DFT results

The (001) surface of BaSi (space group Cmcm) (10.2 Å film) was studied in DFT (PBEsol), where its ⟨dNN⟩ equals 2.871 angstrom, its distance between the top and bottom atomic planes of the slab equals 8.857 angstrom and its minimum distance between any two atoms equals 2.376 angstrom.
The (10-10) surface of Sc2InN3 (space group P-3m1, trigonal) (slab thickness = 5.6 Å) was studied in HSE06+D3(BJ)-ATM, where its ionization potential equals 4.22 eV.
Within DFT (PBEsol), a neutral vacancy on the aluminum sublattice in lanthanum aluminate (space group Imma, orthorhombic) (supercell of 40 atoms) (remark: doubtful) is found to have a M_tot per cell of 3 μ_B.
Within DFT-LDA, Cu substituting for Rh in Ru3RhAl4 (space group Im-3m) (1 in 4) is found to have a mean density of states in a window of roughly ±0.4 eV centred on EF of 0.622 states/eV per atom.
Ta substituting for Ti in TiSn2S6 (space group P-3m1) (1 in 4) was studied in PBE+D3(BJ) (remark: doubtful), where its M_tot per cell equals 0.334 μ_B and its maximum spin magnetic moment on a single atom equals 0.075 μ_B.
Within WC, the (10-10) surface of NiAs-type SnCu (slab thickness = 10.6 Å) is found to have a mean density of states in a window of roughly ±0.2 eV centred on EF of 0.458 states/eV per atom.
Within DFT-LDA, a neutral vacancy on the copper sublattice in pyrite-type copper disulfide (supercell of 24 atoms) is found to have a mean density of states in a window of roughly ±0.4 eV centred on EF of 0.490 states/eV per atom.
Within DFT (PBE), Zr2CN (space group P4/mmm, tetragonal) (remark: doubtful: it includes the strain energy of another functional's geometry) is found to have an energy of mixing ΔE_mix (reference states: ZrN and ZrC, both in space group Fm-3m) of -47.77 meV per atom.
A neutral palladium-on-zinc antisite in RuPdZnPb (space group P4mm, tetragonal) (supercell of 32 atoms) was studied in DFT (PBEsol), where its mean density of states in a window of roughly ±0.4 eV centred on EF equals 0.539 states/eV per atom.
Within rSCAN, the (11-20) surface of Al2NP (space group R3m, rhombohedral) (slab thickness = 6.9 Å) is found to have a theoretical electronic band gap of 1.74 eV.
A neutral tantalum-on-niobium antisite in TaNbC (space group P3m1, trigonal) (supercell of 27 atoms) was studied in DFT (PBEsol), where its mean density of states in a window of roughly ±0.4 eV centred on EF equals 0.359 states/eV per atom.
Within PBE+D3(BJ), MoTe2 (space group P21/m) is found to have a lattice parameter a of 6.334 angstrom, a b of 3.469 angstrom, a cell parameter along the c axis of 13.30 angstrom, a density ρ of 8.002 g/cm^3, a ⟨dNN⟩ of 2.729 angstrom and a ∠(a, c) of the conventional cell of 94.16 deg. Experimentally, MoTe2 (P21/m) has a = 6.339, b = 3.466, c = 13.844 Å (1T' monoclinic, X-ray diffraction, on the paper's own axes) and a density of 7.67 g/cm³ (β, monoclinic).
Within PET-OMat-S (machine-learned potential), a neutral vacancy on the magnesium sublattice in MgZnO2 (space group R-3m, rhombohedral) (biaxial ε∥ = -1.5% in (0001) ({111} in cubic indices), 28 atoms/cell, μi from the pure elements) is found to have a defect formation enthalpy ΔHf of 6.77 eV.
A neutral tungsten interstitial in W4S5Se3 (space group P3m1, trigonal) (pure-element reservoirs, 36-atom supercell) was studied in PBE+D3(BJ), where its defect formation enthalpy ΔHf equals 3.30 eV.
Within DFT (PBEsol), the (11-20) surface of hcp titanium (slab thickness = 7.3 Å) (remark: doubtful: it includes the strain energy of another functional's geometry) is found to have a specific surface energy of 2.24 J m⁻². Measurements on Ti (P63/mmc) find a mean surface energy of 1.7 J/m².
Ba2MoWO8 (space group I-4, tetragonal) was studied in PET-OMAD-S (machine-learned potential), where its B0 equals 60 GPa.
Within DFT (PBE), the (110) surface of MoCoSi (space group F-43m, cubic) (slab thickness = 3.9 Å) is found to have a mean density of states in a window of roughly ±0.2 eV centred on EF of 1.130 states/eV per atom and a maximum spin magnetic moment on a single atom of 0.160 μ_B.
The (001) surface of Ni2GeSi (space group P21/m, monoclinic) (slab thickness = 17.0 Å) was studied in DFT (PBEsol), where its mean density of states in a window of roughly ±0.2 eV centred on EF equals 0.350 states/eV per atom.
Within r2SCAN+D3(BJ), a sheet of HfZr2Se6 (space group R-3) (2 layers) is found to have a conduction-band effective mass of 0.41 m₀.
Within EAM (force field), the (010) surface of CoCuAl2 (space group Cmmm, orthorhombic) (slab thickness = 9.8 Å) is found to have a specific surface energy of 1.28 J m⁻².
Within DFT (PBE), Hg substituting for Al in GaAlSb2 (space group Cm) (under -1.5% of biaxial strain in the (11-20) plane, 1 in 8) is found to have a lattice parameter a of 7.487 angstrom, a b of 4.448 angstrom, a cell parameter along the c axis of 7.114 angstrom, a mean dopant-site bond length (CN = 4) of 2.774 angstrom and a relative change in volume per atom of 0.325 %.
Within PBE+D3(BJ), TaPtS3Se (space group Pm, monoclinic) is found to have a mean density of states in a window of roughly ±0.2 eV centred on EF of 0.559 states/eV per atom.
A tin dopant on an arsenic site in wurtzite aluminum arsenide (1/18 substitution) was studied in PBE+D3(BJ), where its theoretical largest gap near EF equals 1.342 eV and its theoretical occupied-unoccupied gap equals 0.000 eV. In the lab, undoped AlAs (F-43m) shows a band gap of 2.16 eV.
The (110) surface of aluminum antimonide (slab thickness = 4.4 Å) was studied in DFT-LDA, where its ionization potential equals 5.36 eV. Experimentally, the (110) surface of AlSb (F-43m) has an ionisation energy of 5.22 eV (single crystal, (110) face, 2e+17 carriers per cm³, 300 K, p-type, photoemission threshold).